| Formula | Symmetry | Case | observed | Functional | Remark | V/N [Å³ per atom] |
|---|---|---|---|---|---|---|
| FeAuSi2 | Pmn21 | - | - | PBE | - | 14.4 |
| TiPtAl$_2$ | Fm$\bar{3}$m | - | - | PBE | - | 15.2 |
| Ba2ZrTiO6 | P4/mmm | +2% biaxial strain in the (110) plane | - | PBEsol | - | 14.0 |
| Na2SrGeS4 | I-42m | -1.5% uniaxial strain along [001] | unstrained Na2SrGeS4 (R3c): volume = 23.15 Å³/atom (296 K, diffraction) | MACE-MPA-0 (machine-learned potential) | - | 24.2 |
| Mg$_4$GeSiO$_8$ | P3m1 | -1.6% [0001] uniaxial strain | - | r²SCAN | - | 10.6 |
| ScPb2NbO6 | Pmm2 | +0.8% uniaxial strain along [010] | - | PBEsol | - | 13.7 |
| BaSc2B2O7 | R32 | - | - | r²SCAN | - | 17.8 |
| KBr (potassium bromide) | Pm$\bar{3}$m | - | KBr (Fm-3m): volume = 35.69 Å³/atom (diffraction) | PBEsol | - | 30.5 |
| Na$_2$Hf$_3$Cl$_8$ | R3m | biaxially strained by +1.5% in the (11$\bar{2}$0) plane | - | MACE-MPA-0 (machine-learned potential) | - | 24.3 |
| SrCuHfO$_4$ | I4mm | under 7.5 GPa | - | PET-OMat-S (machine-learned potential) | - | 12.0 |
| Cu$_{15}$Al$_4$ | P4/mmm | biaxially strained by +4.5% in the (001) plane | - | LDA | - | 11.9 |
| HfTaN$_2$ | P$\bar{6}$m2 | under 2 GPa | - | PET-MAD-S 1.6 (machine-learned potential) | - | 10.9 |
| Cu$_2$CoMnO$_4$ | I$\bar{4}$m2 | biaxially strained by +0.5% in the (001) plane | - | MACE-MPA-0 (machine-learned potential) | doubtful: it relaxed to a cell whose proportions differ from the given one's by over 8% | 10.6 |
| InSc$_3$O$_6$ | Cm | biaxially strained by +1.2% in the (010) plane | - | PBEsol | - | 12.5 |
| Fe$_2$Pt$_3$PdNi$_2$ | Pmm2 | -2.4% [001] uniaxial strain | - | EAM (force field) | - | 12.7 |
| NiCo$_2$AgAl$_2$ | P$\bar{4}$m2 | - | - | EAM (force field) | doubtful: it relaxed to a cell whose proportions differ from the given one's by over 8% | 16.5 |
| Cs$_2$LiVS$_4$ | Fddd | +2.4% [010] uniaxial strain | unstrained Cs2LiVS4 (Fddd): volume = 29.98 Å³/atom (diffraction) | MACE-MPA-0 (machine-learned potential) | - | 33.4 |
| Mg$_2$Cd$_2$S$_3$Se | P3m1 | - | - | PBEsol | - | 24.5 |
| AuCuNiSn | Pmm2 | - | - | PBEsol | - | 15.0 |
| Lu$_2$Ge$_2$O$_5$ | P$\bar{3}$m1 | under 6 GPa | - | r²SCAN | - | 13.2 |
| Sn4Ge2Se3Te3 | P2/m | at 4 GPa | - | rVV10 | - | 27.5 |
| SnCSi6 | P-42m | - | - | r²SCAN | - | 18.7 |
| Li$_2$BiNbO$_6$ | P4/m | - | - | r²SCAN | - | 12.0 |
| α-gallia | R$\bar{3}$c | - | Ga2O3 (C2/m): volume = 10.44 Å³/atom (273 K, diffraction) | PET-OMAD-S (machine-learned potential) | - | 9.7 |